First-principles data

Crystal & Space group & Theory & Volume per atom [A^3/atom] & lab value \\
\hline
Hf & P-62m & r²SCAN & 22.5 & Hf (P63/mmc): volume 22.38 Å³/atom (diffraction) \\
Rb$_2$LiLaH$_6$ & Fm$\bar{3}$m, no. 225 & r²SCAN & 18.3 & - \\
CaCo$_3$As$_8$O$_{16}$ & P2, no. 3 & r2SCAN+U & 14.9 & - \\
Sc$_5$Ti$_4$N$_7$ & C2/m, no. 12 & r²SCAN & 12.0 & - \\
LaNi$_4$Si & Cmmm, no. 65 & r²SCAN & 14.1 & - \\
TaMnAl6 & P4/mmm & r²SCAN & 14.9 & - \\
PdGaGeIrTe$_2$ & P2$_1$/c, no. 14 & r2SCAN+rVV10 & 20.4 & - \\
YbSiO3 & C2/c & r²SCAN & 13.4 & - \\
Li$_{29}$Mg$_2$O(CN$_2$)$_{15}$(NH$_2$) & Cm, no. 8 & r²SCAN & 11.8 & - \\
Sb$_3$O$_4$F$_7$ & P2$_1$/m, no. 11 & r2SCAN+rVV10 & 13.7 & - \\
La3BeN3 & P4/mmm & r²SCAN & 17.0 & - \\
Cs$_2$Se$_2$ & Immm, no. 71 & r2SCAN+rVV10 & 47.0 & - \\
BaLaCuO$_2$(BO$_3$) & P4bm, no. 100 & r²SCAN & 13.0 & volume 12.96 Å³/atom (diffraction) \\
Ca6Bi2S9 & P-31m & r2SCAN+rVV10 & 24.3 & - \\
K4AgBiSe & Imma & r2SCAN+rVV10 & 35.3 & - \\
Mg$_{11}$Mo$_{12}$O$_{48}$ & P$\bar{1}$, no. 2 & r2SCAN+U & 13.3 & - \\
CsGaGe4Se10 & I-4 & r2SCAN+rVV10 & 36.5 & - \\
In3GaSeS5 & P3m1 & r²SCAN & 23.6 & - \\
Pb$_2$Bi$_{23}$MnThTeSe$_{18}$S$_3$ & P1, no. 1 & r2SCAN+rVV10 & 30.4 & - \\
TiV$_2$C$_2$ & P$\bar{3}$m1, no. 164 & r²SCAN & 10.7 & - \\
TiSe$_3$ & P2$_1$/m, no. 11 & rev-vdW-DF2 & 21.3 & - \\
Ag$_{16}$Cd$_7$MoSi$_8$Te$_8$Se$_{24}$ & Cm, no. 8 & r2SCAN+rVV10 & 26.3 & - \\
half-Heusler DyPdSb & - & r2SCANh & 23.4 & - \\
NbO(PO4) & P4/n & r2SCAN+rVV10 & 11.8 & volume 11.97 Å³/atom (diffraction) \\